Calculated properties

Within DFT-HSE06, tetragonal LiAgB2O4 [I-4] (remark: without LO-TO splitting) is found to have a highest optical phonon frequency at Γ of 970 1/cm.
Within DFT-HSE06, rhombohedral Ga5N3As2 [R3m] (-1% biaxial strain in the (10-10) plane) is found to have a V/N of 15.3 Å³/atom.
Within DFT (LDA), PbBrI [R-3m] (+2% biaxial strain in the (0001) plane) is found to have a V/N of 36.2 Å³/atom.
Within SevenNet-l3i5 (machine-learned potential), orthorhombic Na4Br2IClF4 [Amm2] is found to have a V/N of 21.0 Å³/atom.
CaLa2Se4 [Fd-3m] was studied in MN15, where its theoretical minimum direct band gap equals 4.264 eV.
Within r2SCAN-L, cubic trichromium silicide [Fm-3m] (+1.6% uniaxial strain along [001]) (remark: doubtful) is found to have a V/N of 11.8 Å³/atom. Experiment gives unstrained Cr3Si (Pm-3n) a volume of 11.81 Å³/atom (diffraction).
trigonal CaMg5P4 [P-3m1] was studied in DFT-HSE06, where its elastic modulus C13 equals 30.66 GPa, its elastic modulus C33 equals 107.0 GPa, its elastic modulus C44 equals 37.68 GPa, its Poisson's ratio ν_H in the Hill approximation equals 0.264, its polycrystalline longitudinal sound velocity equals 6.906 km/s and its transverse sound velocity v_t of the polycrystalline aggregate equals 3.912 km/s.
orthorhombic MnCo2In3 [Cmmm] was studied in SevenNet-l3i5 (machine-learned potential), where its G_H equals 35.70 GPa, its E_VRH equals 93.99 GPa, its Poisson's ratio ν_H in the Hill approximation equals 0.316, its polycrystalline longitudinal sound velocity equals 4.119 km/s, its transverse sound velocity v_t of the polycrystalline aggregate equals 2.135 km/s and its θ_D^el equals 270.1 K.
MgHgZn2Se4 [P3m1] was studied in MACE-MPA-0+D3(BJ) (machine-learned potential) (remark: without LO-TO splitting), where its highest optical phonon frequency at Γ equals 293 1/cm.
Within DFT-r2SCAN, rhombohedral Sc2In2GaN5 [R-3m] is found to have a formation enthalpy of -0.84 eV atom⁻¹.
rhombohedral Ga2SnPbSe2 [R3m] was studied in DFT (LDA) (remark: doubtful: the cells may differ in a second way, such as a distortion that only some of them made, so their differences needn't come from the stated change; without LO-TO splitting), where its highest optical phonon frequency at Γ equals 270 1/cm.
zinc-blende CdTe [F-43m] (+2.25% shear strain between [110] and [001]) was studied in PET-OMAD-S (machine-learned potential), where its strain-induced change in total energy equals 1.004 meV per atom and its shear stress τ equals 0.429 GPa.
orthorhombic ZrGa2 [Cmcm] was studied in BEEF-vdW, where its V/N equals 18.7 Å³/atom. Experiment gives ZrGa2 (Cmmm) a volume of 17.69 Å³/atom (diffraction).
Ce4Mn4SiGe3 [I4mm] (at 20 GPa) was studied in DFT-r2SCAN (remark: doubtful: two programs disagree under PBEsol), where its density of states within about 0.4 eV of the Fermi energy equals 1.364 states/eV per atom.
rhombohedral Ba2AuCu [R3m] (-1.2% uniaxial strain along [1-100]) was studied in DFT-r2SCAN, where its lowest zone-center optical phonon frequency (negative if imaginary) equals 45.49 1/cm.
cubic NbOsAs [F-43m] was studied in GAM, where its bulk modulus equals 182 GPa.
cubic La3SnO [Pm-3m] was studied in AM05 (remark: without LO-TO splitting), where its highest optical phonon frequency at Γ equals 368 1/cm.
tetragonal Ta2WV [P4/mmm] was studied in PET-OMAD-S (machine-learned potential), where its G_H equals 37.72 GPa, its E_VRH equals 106.3 GPa, its elastic modulus C11 equals 249.3 GPa, its elastic modulus C12 equals 167.8 GPa, its elastic modulus C13 equals 167.3 GPa and its elastic modulus C33 equals 254.5 GPa.
tetragonal Pb4S2SeTe [P4mm] (+4.5% uniaxial strain along [100]) was studied in DFT-HSE06, where its V/N equals 30.3 Å³/atom.
Al3B2P3As2 [R3m] (+1.5% biaxial strain in the (0001) plane) was studied in OFR2, where its strain-induced change in total energy equals 4.713 meV per atom and its mean in-plane stress (negative in compression) equals 2.819 GPa.
Within DFT-HSE06, orthorhombic TiNb2Mn [Immm] is found to have a V/N of 15.6 Å³/atom.
tetragonal CaIn2GaAl [I-4m2] was studied in DFT-r2SCAN, where its formation enthalpy equals -0.24 eV atom⁻¹.
Within PET-OMat-S (machine-learned potential), tetragonal NiAu [P4/nmm] (at 8 GPa) (remark: without LO-TO splitting) is found to have a highest optical phonon frequency at Γ of 253 1/cm.
Within DFT-HSE06, cubic Pt3Ga [Pm-3m] (on the lattice of Pt3Pb) is found to have a theoretical band gap of 0.00 eV.
Within HSEsol, HfIn2 [P4/mmm] is found to have a density of states within about 0.2 eV of the Fermi energy of 0.585 states/eV per atom, a mean Fermi velocity ⟨v_F⟩ of 5.929 10⁵ m/s, a G_H of 28.04 GPa, an E_VRH of 75.49 GPa, an elastic modulus C11 of 128.7 GPa and an elastic modulus C12 of 30.60 GPa.
Within r2SCAN+rVV10, Ge2STe [R3m] (at 4 GPa) is found to have a V/N of 21.8 Å³/atom.
CaNiCuSi2 [I-4m2] was studied in DFT-r2SCAN, where its formation enthalpy equals -0.52 eV atom⁻¹.
monoclinic Cu3NCl2I [Pm] was studied in MACE-MPA-0 (machine-learned potential), where its formation enthalpy equals -0.12 eV atom⁻¹.
GaAlAs2 [P21/m] was studied in DFT-r2SCAN, where its theoretical minimum direct band gap equals 0.620 eV.
Within DFT-r2SCAN, tetragonal BeAg2SiS4 [I-42m] is found to have a total (electronic + ionic) dielectric constant of 8.5.
Within DFT-HSE06, triclinic BeAl2Te3Se [P1] (+3% uniaxial strain along [100], other dimensions held) is found to have a theoretical minimum direct band gap of 2.478 eV.
zincblende magnesium telluride (+1% uniaxial strain along [110]) was studied in PET-OMAD-S (machine-learned potential), where its V/N equals 33.4 Å³/atom. In the lab, unstrained MgTe (P63mc) shows a volume of 33.00 Å³/atom (diffraction).